Calculated properties

DFT (PBEsol) run on RhCoRu (space group P3m1) finished: magnetization M = 0.46 μB/atom
LAK run on ilmenite-type SnMnO₃ (space group R3̄) finished: magnetization M = 0.00 μB/atom
DFT (PBE) run on hcp Co (space group P6₃/mmc) finished: magnetization M = 1.62 μB/atom [observed: saturation moment per atom 1.72 μB (single crystal, Magnetization curves down to 2.4 K)]
PBE+U run on CrTiLa₂O₇ (space group Cmc2₁) finished: magnetization M = 0.18 μB/atom